Calculated properties

| formula | symmetry | case | lab value | method | remark | result |
|---|---|---|---|---|---|---|
| B1 ScAs | - | - | - | rSCAN | - | electronic density of states near the Fermi level (within about 0.2 eV) 0.110 states/eV per atom |
| CdMnTe₂ | P3̄m1 | - | - | DFT (PBEsol) | - | electronic density of states near the Fermi level (within about 0.2 eV) 0.566 states/eV per atom; ⟨vF⟩ 3.820 10⁵ m/s; spin polarisation near the Fermi level -10.76 %; maximum local spin moment 3.938 μ_B |
| Ti₂AgCu₃ | P3m1 | - | - | optB86b-vdW | - | electronic density of states near the Fermi level (within about 0.2 eV) 0.840 states/eV per atom |
| Ta₃Nb₃CN₂ | P3m1 | - | - | r2SCAN meta-GGA | - | electronic density of states near the Fermi level (within about 0.2 eV) 0.359 states/eV per atom |
| Pt₆GaBi | P4/mmm | - | - | DFT-LDA | - | electronic density of states near the Fermi level (within about 0.2 eV) 0.489 states/eV per atom |
| ordered Mg₀.₅Cd₀.₅Te | P4/mmm | -1.5% strain applied along the [001] axis | - | DFT (PBE) | - | electronic density of states near the Fermi level (within about 0.2 eV) 0.249 states/eV per atom; ⟨vF⟩ 4.173 10⁵ m/s; energy relative to the unstrained structure 1.183 meV per atom; uniaxial tensile stress (negative in compression) -0.998 GPa |
| LiRhZn₂ | Fm3̄m | - | - | WC | - | electronic density of states near the Fermi level (within about 0.2 eV) 0.314 states/eV per atom; ⟨vF⟩ 8.618 10⁵ m/s |
| Li₄NiHg₂Sn | R3m | +0.8% strain applied along the [0001] axis | - | r2SCAN meta-GGA | - | electronic density of states near the Fermi level (within about 0.2 eV) 0.324 states/eV per atom; energy relative to the unstrained structure 0.277 meV per atom; uniaxial tensile stress (negative in compression) 0.647 GPa |
| Pd₂V₂GeSi₃ | Pm | - | - | r²SCAN+rVV10 | doubtful | electronic density of states near the Fermi level (within about 0.2 eV) 0.289 states/eV per atom |
| L12 Pt₃Fe | - | - | - | DFT (PBE) | not the ground state | electronic density of states near the Fermi level (within about 0.2 eV) 1.075 states/eV per atom; ⟨vF⟩ 3.189 10⁵ m/s; spin polarisation near the Fermi level -34.51 %; isotropic shear modulus μ (Hill approximation) 80.14 GPa; aggregate Young's modulus Y (VRH) 214.8 GPa; elastic stiffness c11 301.4 GPa |
| FeCoNi | P3m1 | uniaxial strain ∥ [0001]: +3%, transverse dimensions constant | - | r2SCAN meta-GGA | - | electronic density of states near the Fermi level (within about 0.2 eV) 0.932 states/eV per atom; ⟨vF⟩ 3.271 10⁵ m/s; spin polarisation near the Fermi level -71.22 %; maximum local spin moment 2.797 μ_B |
| MgSn₃ | Cmmm | at the lattice parameters of MgIn₃ | - | DFT (PBE) | doubtful: the k-mesh, or the interpolation on it, may be too coarse | electronic density of states near the Fermi level (within about 0.2 eV) 0.517 states/eV per atom; ⟨vF⟩ 8.913 10⁵ m/s |
| Ga₃NSb₂ | P3m1 | - | - | DFT-LDA | - | electronic density of states near the Fermi level (within about 0.2 eV) 0.219 states/eV per atom |
| CoPdNi | P3m1 | +3% biaxial strain in (112̄0), no Poisson relaxation | - | DFT (PBEsol) | - | electronic density of states near the Fermi level (within about 0.2 eV) 1.288 states/eV per atom; ⟨vF⟩ 2.913 10⁵ m/s; spin polarisation near the Fermi level -71.45 %; maximum local spin moment 1.861 μ_B; energy relative to the unstrained structure 30.38 meV per atom; average in-plane stress (tensile positive) 12.61 GPa |
| AgCuSn | I4mm | at 8 GPa | - | r2SCAN meta-GGA | - | electronic density of states near the Fermi level (within about 0.2 eV) 0.255 states/eV per atom; ⟨vF⟩ 10.94 10⁵ m/s |
| Mo₄N₃ | I4/mmm | - | - | AM05 | - | electronic density of states near the Fermi level (within about 0.2 eV) 0.871 states/eV per atom |
| Pr₂MgSnO₆ | P4/mmm | 2.5 GPa | - | DFT (PBEsol) | - | electronic density of states near the Fermi level (within about 0.2 eV) 1.748 states/eV per atom; spin polarisation near the Fermi level 100 %; maximum local spin moment 1.919 μ_B |
| Ti₄CN | I4̄m2 | -1% strain applied along the [100] axis | - | DFT (PBE) | - | electronic density of states near the Fermi level (within about 0.2 eV) 0.519 states/eV per atom |
| Sr2RuPbO6 | I4/m | - | - | DFT (PBE) | doubtful | electronic density of states near the Fermi level (within about 0.2 eV) 0.179 states/eV per atom; spin polarisation near the Fermi level -9.87 % |
| rhodplumsite (Rh₃Pb₂S₂) | - | under biaxial strain of +2% in the (0001) plane | - | r2SCAN meta-GGA | - | electronic density of states near the Fermi level (within about 0.2 eV) 0.576 states/eV per atom |
| BiFeO3 | R3c | - | ordered moment 4.11 μB (rhombohedrally distorted perovskite, single crystal, for Fe) | DFT (PBE) | not the ground state | electronic density of states near the Fermi level (within about 0.2 eV) 0.598 states/eV per atom; spin polarisation near the Fermi level -64.37 %; maximum local spin moment 2.816 μ_B |
| L12 Cu₃Ag | - | +2% biaxial strain in (001), no Poisson relaxation | - | rVV10 | - | electronic density of states near the Fermi level (within about 0.2 eV) 0.288 states/eV per atom |
| NiCuAl₂ | P4/mmm | under biaxial strain of -1% in the (001) plane | - | revPBE | - | electronic density of states near the Fermi level (within about 0.2 eV) 0.221 states/eV per atom |
| dyscrasite (Ag₃Sb) | Pmm2 | - | - | WC | - | electronic density of states near the Fermi level (within about 0.2 eV) 0.294 states/eV per atom; ⟨vF⟩ 8.840 10⁵ m/s |